Simulation summary

TlAg2AuS2 in C2/c | DFT-PBEsol | formation energy: -0.10 eV/atom
C20H14F4O4 in P-1, at 1 GPa | rVV10 | lowest optical phonon at the zone centre (negative if imaginary): 40.11 cm⁻¹
PbCdSSe in Cm, in the PbHgSSe lattice | DFT-PBEsol | mean distance to the nearest neighbour: 2.677 Å | mean distance from the Cd site to its first shell of neighbours: 2.726 Å
Hg3Cu7 in C2/m | DFT-PBEsol | volume: 14.1 Å³/atom
ordered Sn0.5Ge0.5Se0.5Te0.5 in R3m, uniaxial strain ε = +2% along [0001] | vdW-DF3-opt1 | calculated smallest direct gap: 0.413 eV
Y2Pt in Pnma, -1% equibiaxial strain in (100) | PET-MAD-S 1.6 (machine-learned potential) | volume: 24.6 Å³/atom
V3PbC in Cmcm, at a pressure of 4 GPa | DFT-r2SCAN | volume: 13.9 Å³/atom
In2CN2O2 in P-3m1 | SevenNet-l3i5 (machine-learned potential) (remark: without LO-TO splitting) | highest zone-center phonon: 2109 cm-1
Y3ZrO in Pm-3m | DFT (LDA) | density of states within about 0.2 eV of the Fermi level: 1.223 states/eV per atom | shear modulus (Hill average): 44.62 GPa | Young's modulus (Hill average): 114.6 GPa | elastic constant C11: 125.5 GPa | elastic constant C12: 70.37 GPa | elastic constant C44: 61.58 GPa
Ac2SiI2 in P-3m1, +1% equibiaxial strain in (0001) | rev-vdW-DF2 | lattice constant a: 4.671 Å | lattice constant c: 10.91 Å | density: 5.930 g/cm³ | mean distance to the nearest neighbour: 3.282 Å | shortest distance from Ac to its first shell of neighbours: 3.192 Å | longest distance from Ac to its first shell of neighbours: 3.417 Å
B2 PdCu in Pm-3m | DFT-HSE06 | calculated band gap: 0.00 eV [experiment: band gap 0 eV (metallic, no gap)]
W2Ir3Ru3 in P-3m1, in the Nb2Ir3Ru3 lattice | DFT-HSE06 | calculated band gap: 0.00 eV
NiF3 in Pm-3m | DFT-PBEsol (remark: doubtful) | spin polarisation near the Fermi level: -68.45 % | largest spin moment on one atom: 0.406 μB
NiMg3 in Pm-3m | DFT-r2SCAN | bulk modulus: 63 GPa
AlMo5W3 in Imm2 | PET-OMat-S (machine-learned potential) | formation energy: -0.03 eV/atom
Cs2PdF6 in Fm-3m | DFT-PBEsol | electron effective mass: 3.13 m_e
La4Au3Zn in Pmm2 | DFT-r2SCAN | formation energy: -0.74 eV/atom
GaB2P3 in Imm2 | DFT-PBEsol (remark: without LO-TO splitting) | highest zone-center phonon: 740 cm-1
BaZn2As2 in P-3m1 | PET-OMAD-S (machine-learned potential) | bulk modulus: 52 GPa
YCuNiGe2 in I-4m2 | MACE-MPA-0 (machine-learned potential) | formation energy: -0.60 eV/atom
CoPt2Pd2 in I4/mmm | optPBE-vdW | density of states within about 0.2 eV of the Fermi level: 1.316 states/eV per atom | spin polarisation near the Fermi level: -27.85 % | largest spin moment on one atom: 1.998 μB
ordered NbW0.25Mo0.75 in I4/mmm, I4/mmm ordering, 50% unlike pairs | PET-MAD-S 1.6 (machine-learned potential) | shear modulus (Hill average): 59.43 GPa | Young's modulus (Hill average): 157.5 GPa | highest zone-centre vibration of the computed cell: 222.8 cm⁻¹ | energy relative to the P4/mmm order: 6.118 meV/atom | Poisson's ratio (Hill average): 0.325 | longitudinal speed of sound in a polycrystal: 4.702 km/s
Co6Mg3Al2Si in Immm, at a pressure of 3 GPa | PET-OMat-S (machine-learned potential) | volume: 11.9 Å³/atom
SnHgZn2S4 in I-42m, -3% biaxial strain in the (001) plane | DFT-PBEsol (remark: doubtful: two programs disagree under PBEsol) | electron effective mass: 0.35 m_e
Y3PdIn5 in P-62m | PET-MAD-S 1.6 (machine-learned potential) (remark: without LO-TO splitting) | highest zone-center phonon: 167 cm-1
LuMn6Se8 in Fm-3m, uniaxial strain ε = +1% along [111] | DFT-r2SCAN (remark: not the ground state) | density of states within about 0.4 eV of the Fermi level: 0.232 states/eV per atom | spin polarisation near the Fermi level: 37.63 % | largest spin moment on one atom: 4.475 μB | energy relative to the unstrained cell: 0.183 meV/atom | uniaxial stress, positive in tension: 0.193 GPa
Cu2GeP2 in I-42d, in the Cu2SiP2 lattice | DFT-PBEsol | reflectance at 589 nm: 50.85 % | refractive index at 589 nm: 5.383 | extinction coefficient at 589 nm: 1.752 | refractive index at 193 nm: 1.555 | extinction coefficient at 193 nm: 2.468
Gd2Mn2O7 in C2/m | DFT-PBEsol | lattice constant a: 7.149 Å | lattice constant b: 9.026 Å | lattice constant c: 5.013 Å | density: 5.618 g/cm³ | mean distance to the nearest neighbour: 1.856 Å | β of the conventional cell: 101.4 °
β-CeZnPO, -0.75% equibiaxial strain in (10-10) | DFT-PBEsol | lattice constant a: 3.939 Å | lattice constant c: 30.22 Å | density: 6.235 g/cm³ | mean distance to the nearest neighbour: 2.345 Å | shortest distance from P to its first shell of neighbours: 2.375 Å | longest distance from P to its first shell of neighbours: 2.496 Å [experiment: unstrained CeZnPO (R-3m): a = 4.012, c = 31.21 Å]
C4H15B11Br6Sn in P-1 | rVV10 | formation energy: -0.33 eV/atom
FeCo3Pd in Imm2 | EAM (force field) | volume: 12.1 Å³/atom
Ta5S8 in C2/m, +1.6% biaxial strain in the (100) plane | r²SCAN+D3(BJ) | density of states within about 0.4 eV of the Fermi level: 0.345 states/eV per atom | energy relative to the unstrained cell: 7.299 meV/atom | mean in-plane stress, positive in tension: 4.064 GPa